According to GFN1-xTB (tight binding), a chlorine-for-selenium substitution (site 1 of 5) in ordered WS0.75Se1.25 in P3m1 (20% Cl-doped) has a calculated highest occupied to lowest unoccupied eigenvalue gap of 0.000 eV.

According to GGA-PBEsol, BaSrTiHfO6 in I-4 has an average high-frequency dielectric constant of 5.391, a n_avg (long-wavelength limit, mean over directions) of 2.322 and an optical anisotropy Δn (ne − no) of 0.006.

According to GGA-PBE, a sheet of rhombohedral Bi2Se3 in R-3m (2 layers) has an E_vac − E_VBM of 5.58 eV.

At the PBE+D3(BJ) level, an indium-for-tin substitution (site 1 of 2) in Ag3Cu3Sn2 in Pmm2 (25% In-doped) shows a near-Fermi-level density of states (DOS, window half-width ≈ 0.4 eV) of 0.272 states/eV per atom.

At the r²SCAN level, a zinc-for-platinum substitution (site 2 of 2) in TaPt3 in Pmmn (4.17% Zn-doped) shows a lattice parameter a of 4.605 Å, a b-axis length of 5.565 Å, a lattice parameter c of 4.874 Å, an average nearest-neighbor distance at the 12-coordinate dopant site of 2.785 Å and a change in average atomic volume of -0.193 %.

According to PET-OMat-S (machine-learned potential), a (11-20)-oriented surface of LiFeSSe in P3m1 (slab thickness = 5.3 Å) has a specific surface energy of 0.08 J m⁻².

According to GGA-PBE, the (001) surface of rock-salt TiC in Fm-3m (10.7 Å film) has a WF of 4.59 eV. In the lab, it shows a work function of 3.8 eV ((001) face, experiment quoted from Oshima et al.).

At the GGA-PBE level, the (100) surface of LaNi2B2C in I4/mmm (5.7 Å film) shows a near-Fermi-level density of states (DOS, window half-width ≈ 0.2 eV) of 0.545 states/eV per atom.

According to rev-vdW-DF2, TiGaSb in Fdd2 has a near-Fermi-level density of states (DOS, window half-width ≈ 0.2 eV) of 0.399 states/eV per atom.

At the r²SCAN level, a neutral hydrogen interstitial in K3TaNb2O9 in Amm2 (supercell size: 30 atoms) shows a displacement d_max of the most displaced host atom of 0.275 Å.

At the PET-OMAD-S (machine-learned potential) level, Ge5C3 in P-43m shows a GH of 87.14 GPa, a polycrystalline Young's modulus (Hill) of 214.3 GPa, a Γ-point frequency of the computational cell's topmost phonon branch of 621.8 cm-1, a mixing energy relative to C and Ge in the Fd-3m structure of 565.0 meV per atom, a Poisson's ratio (Hill) of 0.230 and an empirically estimated Vickers hardness of 13.16 GPa.

According to GGA-PBEsol, a neutral vacant germanium site in GeSiN2O in Cm (supercell size: 30 atoms) has a net μ_spin per cell of 4 μB.

According to SevenNet-0 (machine-learned potential), La2Pd4AsP3 in Amm2 has a volume per atom of 18.4 Å³/atom.

At the r²SCAN level, a neutral hafnium antisite on the tantalum site in HfTa2NbC4 in C2/m (supercell size: 32 atoms) shows a mean outward displacement of first-shell atoms from the defect site of 0.033 Å and a displacement d_max of the most displaced host atom of 0.036 Å.

According to DFT-LDA, silicon dioxide (SiO2) in C222_1 has a formation energy per atom of -3.03 eV/atom. Experimentally, SiO2 (alpha quartz, P3121) has a formation enthalpy of -910.94 kJ/mol.

According to MS2, S substituting for N in Ga2NP in P-4m2 (1 in 8) (remark: doubtful: it includes the strain energy of another functional's geometry) has an energy of substitution of -1.24 eV.

At the GGA-PBEsol level, the (100) surface of MoSi2-type Zr2Pd in I4/mmm (5.0 Å film) (remark: doubtful: the cell's symmetry or starting geometry may have kept it from a lower structure) shows a specific surface energy of 2.11 J m⁻².

At the GGA-PBE level, Na3AgGe2S6 in P1 shows an electron effective mass of 0.34 m₀.

At the GGA-PBEsol level, a sulfur-for-tellurium substitution (site 3 of 3) in a sheet of ordered Sb2Se1.5Te1.5 (1 out of 6) (remark: doubtful) shows an E_vac − E_VBM of 5.07 eV.

According to RPBE, fluorite-type titanium dihydride (remark: doubtful: it includes the strain energy of another functional's geometry) has a formation energy per atom of -0.47 eV/atom. In the lab, it shows a formation enthalpy of -144 kJ/mol (cubic, 298 K).

According to r²SCAN, a scandium-for-zirconium substitution in ZrCoNiSi2 in I-4m2 (1 out of 5) (remark: doubtful: it includes the strain energy of another functional's geometry) has an energy of substitution of 0.14 eV.

At the DFT-LDA level, Ga3AsN2 in Cmc2_1 shows a volume per atom of 14.1 Å³/atom.

At the GGA-PBEsol level, As substituting for P in Al3PSb2 in Cm (1 in 5) shows a lattice parameter a of 7.267 Å, a b-axis length of 12.62 Å, a lattice parameter c of 4.199 Å, an average nearest-neighbor distance at the 4-coordinate dopant site of 2.486 Å and a change in average atomic volume of 0.785 %.

According to PBE+D3(BJ), ordered W0.75Mo0.25Te2 in Pm has a lattice parameter a of 6.275 Å, a b-axis length of 3.480 Å, a lattice parameter c of 13.40 Å and a lattice angle β of the conventional cell of 90.29 °.

According to rVV10, a nanosheet of chromium sulfur bromide (CrSBr) in Pmmn (2-layer) has a cleavage energy Ecl of 0.32 J m⁻².

According to PET-OMat-S (machine-learned potential), a (11-20)-oriented surface of ordered InP0.5Sb0.5 in P3m1 (slab thickness = 13.3 Å) has a specific surface energy of 0.29 J m⁻².

According to LAK, GaBSb2 in R3m has a near-Fermi-level density of states (DOS, window half-width ≈ 0.4 eV) of 0.037 states/eV per atom.

At the r²SCAN level, Al4GeO8 in C2/m shows a lattice parameter a of 11.71 Å, a b-axis length of 2.913 Å and a lattice parameter c of 9.145 Å.

At the optB88-vdW level, YIrC2 in Amm2 shows a near-Fermi-level density of states (DOS, window half-width ≈ 0.2 eV) of 0.239 states/eV per atom and an average band velocity magnitude at EF of 4.112 10⁵ m/s.

According to GGA-PBEsol, a (11-20)-oriented surface of V2CSi in R-3m (slab thickness = 8.6 Å) has a near-Fermi-level density of states (DOS, window half-width ≈ 0.2 eV) of 0.775 states/eV per atom.

According to optB88-vdW, ordered In0.75Al0.25N in Cm has a calculated largest energy gap near the Fermi level of 0.529 eV and a calculated highest occupied to lowest unoccupied eigenvalue gap of 0.529 eV.

According to DFT-LDA, TiIrO4 in Cmmm has a near-Fermi-level density of states (DOS, window half-width ≈ 0.2 eV) of 0.355 states/eV per atom, a GH of 100.9 GPa and a polycrystalline Young's modulus (Hill) of 270.4 GPa.